Crystal	Space group	System	Theory	Result	measured
trigonal BaAlSiH	P3m1	-	HSE06	computed band gap 1.21 eV	-
trigonal BiCr2O6	P-31m	-	r2SCAN+U	V/N 11.5 Å³ per atom	-
orthorhombic Cs3AgCoO4	Immm	-	r²SCAN	V/N 26.4 Å³ per atom	-
Zr2TlN MAX phase	-	-	r2SCAN+rVV10	net magnetization 0.00 Bohr magnetons per atom	-
trigonal YZrO2N	P-3m1	-	r²SCAN	formation energy from the elements -3.05 eV per atom	-
ScNiAlSi	Cmc21	-	PBE	D_calc 4.41 g/cm³; atomization energy per atom 4.93 eV per atom; DOS at EF 0.38 per eV per atom	-
Rb3LuAs2O6	P-3m1	-	HSE06	computed band gap 4.54 eV	-
cubic Cs3GaF6	Fm-3m	-	r2SCAN+rVV10	formation energy from the elements -3.09 eV per atom	-
rhombohedral Rb2Ba2BiI3	R-3m	-	an optimally tuned hybrid (PBE-based, with a spin-orbit correction)	computed band gap indirectness (E_dir − Eg) from the optimally tuned hybrid 0.00 eV	-
tetragonal CeMg	P4/mmm	-	r²SCAN	V/N 30.0 Å³ per atom	CeMg (Pm-3m): volume 29.61 Å³/atom (diffraction)
orthorhombic BaHf2VN5	Immm	-	r²SCAN	D_calc 9.12 g/cm³; E_hull (compound itself excluded from the hull) 162 meV atom⁻¹; atomization energy per atom 6.21 eV per atom; DOS at EF 0.09 per eV per atom	-
tetragonal ScNbCo2Sb2	I-42d	-	PBE	computed smallest direct band-gap energy Eg,dir 1.19 eV	-
LiBaSF	P4/nmm	gap: HSE06	the Bethe-Salpeter equation (on r2SCAN's bands)	BSE-calculated electron–hole binding energy of the lowest-lying spin-singlet exciton 0.631 eV; energy of the first bright exciton relative to the lowest singlet exciton 213 meV; total oscillator strength of the lowest bright exciton 1.05 per nm³; lowest bright exciton oscillator strength for optimally polarised light 1.6 per nm³; singlet–triplet energy gap ΔEST 77.2 meV	-
triclinic Cr2O3(AsO4)	P1	-	r2SCAN+U	net magnetization 0.00 Bohr magnetons per atom	-
hexagonal Cs3TaSe5	P63/m	-	r2SCAN+rVV10	D_calc 5.33 g/cm³; E_hull (compound itself excluded from the hull) 74 meV atom⁻¹; atomization energy per atom 3.86 eV per atom; DOS at EF 0.46 per eV per atom	-
monoclinic V2P2O7	C2/m	-	r2SCAN+U	V/N 11.2 Å³ per atom	-
orthorhombic NbReB	Cmcm	-	r²SCAN	V/N 12.5 Å³ per atom	-
tetragonal CsAgTe2	P4/nmm	-	r2SCAN+rVV10	formation energy from the elements -0.60 eV per atom	-
zinc-blende BP	F-43m	-	the RPA on formation and cohesion (on PBEsol's orbitals)	RPA formation energy -0.51 eV per atom; RPA atomization energy per atom 4.94 eV per atom	formation enthalpy -0.5985 eV/atom (cubic, 298 K), cohesive energy 5.14 eV per atom (with the zero-point energy taken out)
hexagonal CsFeSiO4	P63	-	r2SCAN+U	V/N 17.2 Å³ per atom	-
tetragonal NaLi2Cl3	P42/mnm	compare: mixture	PBE	volume per atom (PBE) 24.74 Å³ per atom; formation energy (DFT-PBE) -1.839 eV per atom	-
triclinic UO3	P-1	-	r2SCAN+rVV10	computed band gap 2.01 eV	UO3 (phase not stated): band gap 2.3 eV
rhombohedral RbLuF4	R-3m	-	PBEsol, harmonic	PBEsol frequency of the lowest zone-center optical mode (imaginary given as negative) 61 cm-1; highest zone-centre vibrational frequency in PBEsol neglecting LO–TO splitting 464 cm-1; min ωph(q) over cell-doubling q (PBEsol, < 0 if imaginary) 35 cm-1; most negative imaginary-mode wavenumber calculated with the PBEsol functional (0 if none) 0 cm-1; highest phonon frequency calculated with PBEsol 481 cm-1; average phonon frequency (PBEsol) 211 cm-1	-
monoclinic Cs3LuCl6	P21/c	-	HSE06	net magnetization 0.00 Bohr magnetons per atom	-
CsGaSe2	C2/c	-	PBE	D_calc 4.07 g/cm³; E_hull (compound itself excluded from the hull) -61 meV atom⁻¹; atomization energy per atom 3.14 eV per atom	-
TaSbO3	I-4	-	r2SCAN+D4	net magnetization 0.00 Bohr magnetons per atom	-
monoclinic RhTeI	C2/m	-	G₀W₀@r2SCAN (with r2SCAN's spin-orbit coupling added)	minimum vertical band gap from one-shot GW with spin-orbit coupling 1.27 eV; computed energy difference between the lowest direct and fundamental quasiparticle gaps (G₀W₀ including spin–orbit coupling) 0.25 eV	-
orthorhombic Cu2PtS6	Pnnm	-	r²SCAN	D_calc 5.63 g/cm³; E_hull (compound itself excluded from the hull) 53 meV atom⁻¹; atomization energy per atom 3.69 eV per atom	-
orthorhombic AlSCl	Iba2	-	r2SCAN+rVV10	D_calc 2.12 g/cm³; E_hull (compound itself excluded from the hull) 18 meV atom⁻¹; atomization energy per atom 4.22 eV per atom	AlSCl (orthorhombic): density 1.87 g/cm³
Na2ZnH4	I-42d	-	PBE	net magnetization 0.00 Bohr magnetons per atom	-
tetragonal V3Cr2OsSi2	P-4m2	-	r²SCAN	largest atomic magnetic moment 2.15 μ_B; μ_0M_s 0.56 T; spin polarization ratio at the Fermi energy (absolute value) 76 %	-
orthorhombic CaCu2O3	Pmmn	-	r²SCAN	maximum spin polarization of the current over all directions 0.0 %; max. AM spin splitting 0.00 eV; average altermagnetic (AM) splitting of opposite-spin bands 0.000 eV	-